DFT results

zinc-blende gallium(III) nitride
functional: PBEsol
cell length a: 4.499 Å
density: 6.107 g/cm³
mean nearest-neighbour distance: 1.948 Å
shortest interatomic contact: 1.948 Å
expt.: a = 4.52 Å (cubic, 300 K), density = 6.095 g/cm³ (zincblende)

ordered Hf0.5Ti0.5SSe, two-dimensional (2D) nanosheet, in-plane strain εxx = εyy = -1.6%
functional: PBEsol
cell length a: 3.475 Å
unit cell dimension b: 6.038 Å
vertical distance between the top and bottom atoms: 3.210 Å

WMoTe2SSe (P1)
functional: r2SCAN+D3(BJ)
cell length a: 3.379 Å
unit cell dimension b: 5.817 Å
lattice parameter c: 14.18 Å

barium titanium oxide (Amm2, #38)
functional: LDA
cell length a: 3.923 Å
unit cell dimension b: 5.588 Å
lattice parameter c: 5.598 Å
expt.: a = 3.99, b = 5.669, c = 5.682 Å (diffraction, on the paper's own axes)